* Ni (Fm-3m): DFT (PBE) density of states within about 0.2 eV of the Fermi level 1.586 states/eV per atom, mean Fermi velocity 2.943 10⁵ m/s, spin polarisation near the Fermi level -78.59 %, largest spin moment on one atom 0.664 μB; vs experiment: ordered moment = 0.62 μB (for Ni, neutron scattering)